DFT results

r2SCAN+U predicts that AlMnLiF₇ (Cc, monoclinic) has a V/N of 10.5 Å³/atom.
r2SCAN+D4 gives SiPNH6 (P-1) a V/N of 11.8 Å³/atom.
GGA-PBE gives BiInTi₆ (Pm-3, cubic) a V/N of 18.5 Å³/atom.
PBE0 gives BeAl₂O₄ (beryllium aluminium oxide) (Fd-3m, cubic) a V/N of 8.1 Å³/atom. When BeAl2O4 (Pnma) is measured, the volume is 8.16 Å³/atom (diffraction).